Q: What does r2SCAN+U, Reuss's bound at 300 K give for Cu2FeO4 in Imma?
A: The Reuss-averaged bulk modulus at 300 K from r2SCAN with a Hubbard U correction is 150.4 GPa.

Q: What does r2SCAN+U, Reuss's bound at 300 K give for CuMnO2 in C2/m?
A: The Reuss-averaged bulk modulus at 300 K from r2SCAN with a Hubbard U correction is 105.3 GPa.
In the lab, it shows a bulk modulus of 116 GPa (monoclinic distorted delafossite, powder, synchrotron XRD in diamond anvil cell).

Task: estimate the r2SCAN+U, Reuss's bound at 300 K result for CuCr2O4 in I41/amd.
Answer: Reuss-averaged bulk modulus at 300 K from r2SCAN with a Hubbard U correction 174.1 GPa
As measured, it has a bulk modulus of 152 GPa (powder, 300 K, diamond-cell X-ray diffraction in helium).

Q: What does r2SCAN+U, Reuss's bound at 300 K give for O32V25 in P1?
A: The Reuss-averaged bulk modulus at 300 K from r2SCAN with a Hubbard U correction is 171.2 GPa.